Calculated properties

Formula & Symmetry & Method & Result & measured \\
\hline
HfZrMnRu & P4mm & r²SCAN & reflectivity (450 nm) 48 %; reflectivity (550 nm) 49 %; reflectivity (633 nm) 51 %; reflectivity (650 nm) 51 % & - \\
GePoO$_4$ & #141 & r2SCAN shifted to the HSE06 gap & direct optical absorption onset E$_{onset}$ at 1 μm⁻¹ 4.74 eV; calculated absorption onset relative to the band gap 0.34 eV; direct optical absorption onset E$_{onset}$ at 10 μm⁻¹ 4.78 eV; α$_{direct}$ at λ = 589 nm 0.00 per μm; limiting efficiency of a 0.5-micrometre-thick solar cell based on the direct absorption spectrum 0.0 % & - \\
SnZn$_5$Mg$_6$ & #71 & r²SCAN & reflectivity (450 nm) 81 %; reflectivity (550 nm) 77 %; reflectivity (633 nm) 74 %; reflectivity (650 nm) 72 % & - \\
TaInO$_4$ & #30 & r²SCAN & average electron effective mass 1.30 m₀ & - \\
Sn$_4$PdS$_3$ & #6 & r2SCAN+rVV10 & nearest-neighbour bond length d(Sn–S) 2.57 Å; nearest-neighbour bond length d(Pd–Sn) 2.68 Å & - \\
BaAg6Sn2 & P4/mmm & r²SCAN & imaginary part of the interband dielectric function at 3 eV 8.7; imaginary part of the interband dielectric function at 5 eV 4.4 & - \\
CdRb$_2$SiO$_4$ & #20 & r²SCAN & mean atomic volume 16.4 Å³ per atom & volume 16.46 Å³/atom (diffraction) \\
AuRhLa & #14 & r²SCAN & average interband contribution to Im(ε) in the 800–2500 nm range 29 & - \\
HfNa$_2$Cl$_6$ & #148 & r2SCAN+rVV10 & 5d orbital population per Hf atom (occupied states) 2.4; 3p orbital population per Cl atom (occupied states) 5.5; band center ε_3p − E$_{VBM}$ of occupied Cl states -1.33 eV & - \\
BaMnO$_4$B & #62 & r2SCAN+U & nearest-neighbour bond length d(B–O) 1.37 Å; nearest-neighbour bond length d(Mn–O) 1.87 Å; nearest-neighbour bond length d(Ba–O) 2.55 Å & - \\
Ba$_3$As$_2$O & #55 & r2SCAN+SOC & valence-band spin-splitting energy 0.00 meV; linear spin-splitting coefficient for holes 0.00 eV Å; conduction band spin-splitting energy 0.00 meV; CB spin-splitting coefficient α 0.00 eV Å & - \\
MnCrP & #189 & r²SCAN & unscreened plasma frequency 2.10 eV; rms band velocity at the Fermi level 2.67 ×10⁵ m/s; figure of merit ρ$_{0λ}$ 32.9 ×10⁻¹⁶ Ω m²; smallest principal plasma frequency 1.83 eV; maximum plasma frequency 2.55 eV; ρλ product along the best axis 22.6 ×10⁻¹⁶ Ω m² & - \\
Ti$_2$Ca$_3$O$_7$ & #139 & HSE & calculated direct band gap 3.85 eV; calculated band gap including spin-orbit coupling 3.40 eV & Ti2Ca3O7 (Cmc21): band gap 3.94 eV (single crystal, 300 K, optical absorption) \\
YRh4P2 & P42/mnm & r²SCAN & mean atoms-in-molecules (AIM) basin volume for Y 13.9 Å³; mean atoms-in-molecules (AIM) basin volume for Rh 15.7 Å³; mean atoms-in-molecules (AIM) basin volume for P 14.2 Å³ & - \\
GaY$_6$Te$_3$S$_2$ & #12 & r2SCAN+rVV10 & 4d orbital population per Y atom (occupied states) 2.1; Y 4d-band center vs. E$_F$ (occupied states) -3.22 eV; 4s orbital population per Ga atom (occupied states) 1.2; Ga 4s-band center vs. E$_F$ (occupied states) -6.36 eV; 4p orbital population per Ga atom (occupied states) 2.6; Ga 4p-band center vs. E$_F$ (occupied states) -1.44 eV & - \\
InRuSc & #63 & r²SCAN & mean atomic volume 18.6 Å³ per atom & - \\
Cs3Zn(NO3)I4 & Pnma & r2SCAN+rVV10 & calculated E$_g$ 3.63 eV & - \\
Sr3Au4Sb4 & Immm & r2SCAN+rVV10 & dip position in the reflection spectrum 410 nm; reflectance at the dip 41 % & - \\
NbCa$_6$O$_8$ & #225 & HSE & magnitude of the largest Nb magnetic moment within atomic spheres 0.45 Bohr magnetons & - \\
PuUK$_2$S$_4$ & #10 & r2SCAN+rVV10 & mean atomic volume 26.8 Å³ per atom & - \\
Ga$_3$PtY$_2$ & #8 & r²SCAN & mean atoms-in-molecules (AIM) basin volume for Y 15.7 Å³; mean atoms-in-molecules (AIM) basin volume for Pt 27.3 Å³; mean atoms-in-molecules (AIM) basin volume for Ga 20.1 Å³ & - \\
IrRhCr$_2$ & #65 & r²SCAN & real relative permittivity (n² − k²) at 633 nm -7.0; imaginary permittivity ε″ at 633 nm 25 & - \\
CrIn$_2$ScS$_6$ & #146 & r²SCAN & modulus of rigidity (G) 39.6 GPa; Young modulus 103 GPa; Poisson ratio (ν) 0.30; density ρ 4.19 g/cm3; bulk modulus (K) 87.2 GPa; Ranganathan–Ostoja-Starzewski anisotropy index 0.05 & - \\
YSeF & #11 & r²SCAN & elastic stiffness constant C$_{11}$ 116 GPa; elastic stiffness constant C$_{12}$ 36.9 GPa; elastic stiffness constant C$_{13}$ 70.2 GPa; elastic stiffness constant C$_{22}$ 137 GPa; elastic stiffness constant C$_{23}$ 46.1 GPa; elastic stiffness constant C$_{33}$ 106 GPa & - \\
Cu$_2$S & #62 & r²SCAN & energy offset between the first and second valence bands 0.00 eV & - \\
MgLi$_2$SbH & #123 & r²SCAN & N(E$_F$) including spin-orbit coupling 0.05 per eV per atom & - \\
CuPbCs$_2$F$_6$ & #225 & r²SCAN & magnitude of m$_s$(Cu) with SOC 0.76 Bohr magnetons & - \\
Au$_3$NiTi$_8$ & #123 & r²SCAN & DOS at E$_F$ 0.49 per eV per atom & - \\
SnZnCd$_2$F$_8$ & #65 & HSE & calculated direct band gap 4.07 eV; calculated band gap including spin-orbit coupling 3.83 eV; calculated spin-orbit-corrected direct band-gap energy 4.06 eV & - \\
C13H19NO2 & P-1 & r2SCAN+rVV10 & E_above_hull 109 meV/atom; cohesive energy per atom 4.66 eV per atom; density ρ 1.32 g/cm3 & - \\
ν-DyBO$_3$ & - & r2SCAN shifted to the HSE06 gap & refractive index at 589 nm in a direction 61° from the a axis 1.76; refractive index at 589 nm in a direction 33° from the b axis 1.83; refractive index at 589 nm in a direction 31° from the a axis 1.86 & - \\
InRhLa & #12 & r²SCAN & calculated E$_g$ 0.00 eV & - \\